Calculated properties

At the DFT (LDA) level, Cu$_{3}$OS$_{5}$Zn$_{3}$ (P3m1) (at a pressure of 3 GPa) shows a theoretical band gap of 0.0 eV.

According to r²SCAN+rVV10, N$_{11}$Na$_{3}$V$_{6}$ (P4bm) (at a pressure of 2.5 GPa) has an electron effective mass of 1.63 electron masses.

At the DFT-PBE level, copper iron selenide (CuFeSe$_{2}$) (P3m1) shows a density of states within about 0.2 eV of the Fermi level of 1.049 states/eV per atom, a mean Fermi velocity of 1.932 10⁵ m/s, a spin polarisation near the Fermi level of -36.16 % and a largest spin moment on one atom of 3.169 μB.

At the PBE0@PBE level, BaCaZr2O6 (Amm2) shows a theoretical band gap of 6.0 eV.

According to SevenNet-l3i5 (machine-learned potential), CaN$_{2}$Ti (P$\bar{6}$m2) has a volume of 14 Å³ per atom. When CaN2Ti (Pmmn) is measured, the volume is 13.41 Å³/atom (293 K, diffraction).

According to PET-MAD-S 1.6+D3(BJ) (machine-learned potential), AuF$_{4}$Sc (Cmmm) (remark: without LO-TO splitting) has a highest zone-center phonon of 556 cm⁻¹.

According to DFT-PBEsol, A15 AuZr$_{3}$ has a volume of 20 Å³ per atom. In the lab, it shows a volume of 20.64 Å³/atom (diffraction).

At the PBE0 level, AlGaO$_{6}$Sc$_{2}$ (Cm) shows a theoretical band gap of 6.1 eV.

At the r²SCAN+D4 level, Cd3Se2Te (P3m1) (P3m1 order with 17% unlike pairs) (remark: doubtful: it includes the strain energy of another functional's geometry) shows a formation energy of -0.7 eV per atom.

According to DFT-PBEsol, HfO$_{8}$TiW$_{2}$ (P2/m) has a volume of 11 Å³ per atom.

According to DFT-r2SCAN, Hf2Pd (I4/mmm) has a formation energy of -0.5 eV per atom.

At the LAK level, wurtzite indium arsenide (+3% (0001) biaxial strain) (remark: without LO-TO splitting) shows a highest zone-center phonon of 195 cm⁻¹. In the lab, InAs (P63mc) shows a highest zone-centre phonon of 217.2 cm⁻¹ (nanostructure, 78 K, Raman scattering).

According to DFT-PBEsol, CoMnO$_{7}$V$_{2}$ (C2) (under uniaxial strain of +1.5% in the [010] direction) has a density of states within about 0.4 eV of the Fermi level of 0.501 states/eV per atom, a spin polarisation near the Fermi level of -48.34 %, a largest spin moment on one atom of 3.654 μB, an energy relative to the unstrained cell of 0.473 meV/atom and a uniaxial stress, positive in tension of 0.949 GPa.

At the PET-OMat-S (machine-learned potential) level, CuS$_{3}$TlZr (Cmcm) shows a volume of 22 Å³ per atom.

At the DFT-PBEsol level, NiRu (R-3m) shows a formation energy of 0.2 eV per atom.

At the PET-OMAD-S (machine-learned potential) level, a sheet of In5GaSe6 (+2.4% biaxial strain in its plane) shows an energy relative to the unstrained cell of 8.131 meV/atom and a mean in-plane stress, positive in tension of 1.518 N/m.